{"compound": "ordered Ga0.6Al0.4P0.6As0.4", "space_group": "R3m", "method": "PET-OMAD-S+D3(BJ) (machine-learned potential)", "ΘD (elastic) [K]": 382.1}
{"compound": "beta-LiPb", "method": "DFT-PBE", "volume per atom [Å³/atom]": 22.6, "expt.": "volume 21.84 Å³/atom (diffraction)"}
{"compound": "W3Mo5N8", "space_group": "P-6m2", "system": "+0.75% uniaxial strain along [0001]", "method": "DFT-PBEsol", "volume per atom [Å³/atom]": 9.9}
{"compound": "ordered Cd0.25Zn0.75Se0.25Te0.75", "space_group": "P3m1", "system": "at 3 GPa", "method": "r²SCAN+SOC", "electron band mass [m₀]": 0.14}
{"compound": "ReSSe", "system": "nanosheet", "method": "DFT (LDA)", "avg. NN distance rNN [Å]": 2.415, "out-of-plane distance between the outermost atoms [Å]": 3.423, "lattice parameter a [Å]": 3.042, "average Re-site bond length (6 nearest neighbors) [Å]": 2.455}
{"compound": "indium disilicate", "space_group": "Fd-3m", "system": "at 6 GPa", "method": "DFT-PBEsol", "ε(0)": 16.5}
{"compound": "Cu2SnGeO6", "space_group": "R3", "method": "RPBE", "net magnetization [μ_B/atom]": 0.20}
{"compound": "ScGa2AlO6", "space_group": "R3", "system": "+2.4% uniaxial strain along [0001], other dimensions held", "method": "PET-OMAD-S (machine-learned potential)", "strain energy [meV atom⁻¹]": 5.449, "tension-positive uniaxial stress [GPa]": 7.207}